DFT results

1. Br2N2NbSc, two-dimensional structure: TPSS (remark: doubtful) E_vac − E_VBM 6.87 eV
2. IrNiRu2Si8 in R3m: SevenNet-l3i5 (machine-learned potential) (remark: without LO-TO splitting) highest Γ-point phonon frequency 366 cm-1
3. CaCeFe2O6 in R32, at a pressure of 8 GPa: GGA-PBEsol average volume per atom 10.2 Å³ per atom
4. delafossite CuO2Sc in R-3m, [11-20], [1-100] shear strain component = +1.5%: GGA-PBEsol calculated band gap Eg 2.16 eV [measured: unstrained CuO2Sc (3-layer polytype, R-3m): optical gap 3.88 eV (powder, UV-vis absorption spectra)]
5. HfZrO3Te, sheet: MS2 (remark: doubtful) E_vac − E_VBM 5.28 eV
6. B1 potassium fluoride, +1.5% strain along the [111] axis, no transverse cell relaxation: LDA strain energy 0.360 meV per atom, uniaxial stress (tension positive) 0.923 GPa
7. Cs2AgV3F12 in R-3m: PBE+U unit-cell parameter a 7.655 Å, c-axis lattice parameter 18.88 Å
8. C15 Mo2Zr in Fd-3m: GGA-PBE density of states within about 0.2 eV of the Fermi energy 0.566 states/eV per atom
9. CoPt in Pm-3m: GGA-PBEsol E_form 0.12 eV atom⁻¹ [measured: CoPt (P4/mmm): formation enthalpy -26.8 kJ/mol (ordered)]
10. N5NbZr4 in Immm: PET-OMat-S (machine-learned potential) (remark: without LO-TO splitting) highest Γ-point phonon frequency 505 cm-1
11. SrFeRu2O6 in Fm-3m: GGA-PBE (remark: doubtful) density of states within about 0.2 eV of the Fermi energy 1.690 states/eV per atom
12. neodymium monotelluride in Fm-3m: GGA-PBE average volume per atom 33.5 Å³ per atom [measured: volume 30.99 Å³/atom (diffraction)]
13. cubic perovskite strontium stannate: GGA-PBEsol shear modulus (VRH average) 93.99 GPa, Young's modulus (Voigt–Reuss–Hill average) 235.0 GPa, single-crystal elastic constant C11 306.7 GPa, single-crystal elastic constant C12 81.81 GPa, single-crystal elastic constant C44 83.36 GPa
14. silver in Fm-3m: GGA-PBEsol bulk modulus K 120 GPa [measured: bulk modulus 101 GPa (fcc, 298 K)]
15. 3R-copper aluminum oxide: GGA-PBE calculated minimum direct energy gap 2.645 eV
16. Be2SSe in P-4m2: SCAN calculated minimum direct energy gap 3.201 eV